At the HSE06@PBE level, alpha-trisilicon tetranitride (-0.8% axial strain in the [11-20] direction) shows a calculated lowest direct band-gap energy E_dir of 6.196 eV. In experiments on unstrained Si3N4 (P31c), the optical gap is 5.6 eV (powder, diffuse reflectance edge).